First-principles data

InCuTe$_2$ [Pm, #6]; HSE06+D3(BJ); computed band-gap energy 0.72 eV [lab value: InCuTe2 (I-42d): band gap 0.95 eV]
ReTa$_2$S$_2$Se$_4$ [P3m1, #156]; DFT (LDA); volume per atom 20.2 Å³/atom
Pt2Ni3Al5 [P4/mmm]; DFT (r2SCAN); computed band-gap energy 0.00 eV
Ni5SnP [P4/mmm]; r2SCAN+rVV10; formation energy per atom -0.36 eV atom⁻¹